First-principles data

[HSE06@PBE] In2AlAs3 (Imm2, no. 44): theoretical band-gap energy = 1.00 eV
[PBEsol] PdAu2Sn4 (R-3m, no. 166): N(E) within ~0.2 eV of EF = 0.420 states/eV per atom
[PBEsol] chalcopyrite CuInSe2 (I-42d, no. 122), +5.4% shear strain between [001] and [100]: theoretical band-gap energy = 0.00 eV; vs lab value: unstrained CuInSe2 (chalcopyrite, I-42d): band gap = 1.04 eV (single crystal, 300 K, spectroscopic ellipsometry)
[LDA] Ga2SnGeSb2Te8 (Pm, no. 6) (remark: doubtful: it includes the strain energy of another functional's geometry): ΔEf = -0.15 eV atom⁻¹
[PBEsol] Sr2NiO2Cl2 (I4/mmm, no. 139), spins alternating (101) planes: total magnetic moment per atom = 0.00 μB per atom
[HSE06] Cu2ZnSnS4 (I-42m, no. 121), +2.25% uniaxial strain along [110]: theoretical smallest direct gap = 1.238 eV, elastic strain energy = 2.432 meV per atom, uniaxial tensile stress (negative in compression) = 1.951 GPa
[AM05+SOC] Co2RhNi2Al5 (P4mm, no. 99): largest magnitude of the atomic orbital moment μL = 0.012 μB
[HSE06+D3] Bi2Si3S9 (P6_3/m, no. 176): ρ_calc = 3.588 g cm⁻³, avg. NN distance rNN = 2.180 Å, unit cell dimension a = 8.431 Å, length of lattice vector c = 11.89 Å, average first-shell bond length around the S site = 2.117 Å